The point defect Va_F⁰ (next to 1 Mn and 2 Ni) in F4 Mn1 Ni1 in Cmmm, #65 (24 atoms/cell) was studied in revPBE, where its net μ_spin per cell equals 13 μ_B and its maximum local spin moment equals 4.585 μ_B. As1 P1 Pd1 in Cc, #9 was studied in PET-OMat-S (machine-learned potential), where its aggregate shear-wave velocity VS equals 2.645 km/s and its Debye temperature from elastic wave velocities equals 329.8 K. Within LDA, Pt1 Si2 Ti1 in Pmn2_1, #31 is found to have a density of electronic states g(E) within roughly 0.2 eV on either side of the Fermi level of 0.432 states/eV per atom. A 2D sheet of gamma-GaSe (2-layer stack) was studied in rev-vdW-DF2, where its direction-averaged hole mass mh (harmonic mean) equals 2.044 m₀. The point defect Ti_Sc (8-fold site) in Sc5 Si3 in P6_3/mcm, #193 (5% Ti doping) was studied in LDA (remark: doubtful: the average over energy may be far from the value at the Fermi level itself, and can even change the other way), where its density of electronic states g(E) within roughly 0.4 eV on either side of the Fermi level equals 0.774 states/eV per atom. Within PBE, a (11-20)-oriented slab of Ga1 In1 Sb2 (ca. 9 Å thick, outermost antimony exchanged for phosphorus) is found to have a valence band maximum below the vacuum level of 4.97 eV. Within PET-OMat-S+D3(BJ) (machine-learned potential), the point defect Cl_S in S1 Se1 Zn2 in P6_3mc, #186 (site fraction 1/8) is found to have a substitutional energy of 0.73 eV. Within PBEsol, M-YNbO4(010) (16.4 Å thick layer) is found to have a valence band maximum below the vacuum level of 7.11 eV. Within PBEsol, orthorhombic InS is found to have a formation enthalpy of -0.54 eV atom⁻¹. Experimentally, InS (Pnnm) has a formation enthalpy of -33 kcal/mol (298 K). Within PBE, a 2D sheet of Ag2 Cl6 Re1 in R-3, #148 (1L nanosheet) is found to have a CBM depth below vacuum of 5.39 eV. A sheet of Ga3P3H2 in R3m (2 layers) was studied in HSE06, where its calculated Eg equals 1.35 eV. Within PET-OMat-S (machine-learned potential), Cl1 Cs1 I1 Tl1(110) in P4mm, #99 (10.6 Å thick layer) is found to have a surface formation energy of 0.06 J m-2. HfCoNiSi2 in I-4m2 was studied in PBE, where its cell volume per atom equals 13.6 Å³ per atom. Within r²SCAN, CaC2-II in C2/c, #15 is found to have a cell volume per atom of 16.2 Å³ per atom. Experimentally, CaC2 (P-1) has a volume of 16.32 Å³/atom (diffraction). Within LDA, a vanadium-for-Ti substitution in S4 Sn1 Ti1 in P-3m1, #164 (site fraction 1/4) is found to have a maximum local spin moment of 0.884 μ_B. Within PBEsol, the point defect B_C in C1 N1 Nb1 Zr1 in R3m, #160 (25% B doping) is found to have a density of electronic states g(E) within roughly 0.4 eV on either side of the Fermi level of 0.332 states/eV per atom. Within PBE, the (110) surface of CuInTe2 in I-42d (6.5 Å film) (remark: doubtful: it includes the strain energy of another functional's geometry) is found to have a surface formation energy of 0.26 J m-2. Within PBEsol, C49-TiSi2(001) (5.4 Å thick layer) (remark: doubtful: it includes the strain energy of another functional's geometry) is found to have a surface formation energy of 2.03 J m-2. Hg1 Mg3 S3 Se1 in P3m1, #156 was studied in HSE03, where its calculated Eg equals 1.97 eV. A sheet of 1T-HfS2 in P-3m1 (2 layers) was studied in PBE+D3(BJ), where its valence band maximum below the vacuum level equals 6.33 eV. Within rSCAN, HfZrSe3Te in P3m1 is found to have a density of electronic states g(E) within roughly 0.4 eV on either side of the Fermi level of 0.157 states/eV per atom. Within HSE06@PBE, a 2D sheet of B1 N1 in P-6m2, #187 (1L nanosheet) is found to have a CBM depth below vacuum of 0.98 eV. When B1 N1 (cubic, F-43m) is measured, the electron affinity is -0.3 eV. Within PBEsol, the point defect Mn_V⁰ in Mn1 O4 V1 in Cmmm, #65 (24 atoms/cell) is found to have a density of electronic states g(E) within roughly 0.4 eV on either side of the Fermi level of 0.411 states/eV per atom, a spin polarization ratio near the Fermi energy of -24.43 %, a net μ_spin per cell of 14.77 μ_B and a maximum local spin moment of 2.306 μ_B. Within vdW-DF-cx, In1 N2 Sc1(010) in C2/m, #12 (6.5 Å thick layer) is found to have a CBM depth below vacuum of 3.86 eV.